Simulation summary

We ran r²SCAN-L on ZnNi₆Mo (space group #123) (on the lattice of MoPd6Zn) and found that its calculated VBM–CBM gap is 0.00 eV.

When Au₂BaSb₂ (space group #11) is calculated with PBEsol, the calculated VBM–CBM gap is 0.00 eV.

When Zr2N (space group I41/amd) (+3% biaxial strain in the (001) plane) is calculated with r²SCAN, the calculated VBM–CBM gap is 0.00 eV.

Experimentally, PbS0.5Se0.5 (alloy, Fm-3m) has a band gap of 0.33 eV (300 K). When ordered PbS₀.₅Se₀.₅ (space group #141) is calculated with BEEF-vdW, the calculated VBM–CBM gap is 0.64 eV.

We ran vdW-DF3-opt2 on Ru₄Ca₂Sr₂Si₃Ge (space group #107) and found that its calculated VBM–CBM gap is 0.00 eV.

When TaKSe₂ (space group #187) is calculated with GW (G0W0 from HSE06), the calculated VBM–CBM gap is 1.09 eV.

We ran HSE06 on Zn₄MgTe₂Se₃ (space group #1) and found that its calculated VBM–CBM gap is 2.39 eV.

Experimentally, ZnTe (F-43m) has a band gap of 2.26 eV (bulk). We ran mBEEF on ZnTe (zinc telluride) and found that its calculated VBM–CBM gap is 1.64 eV.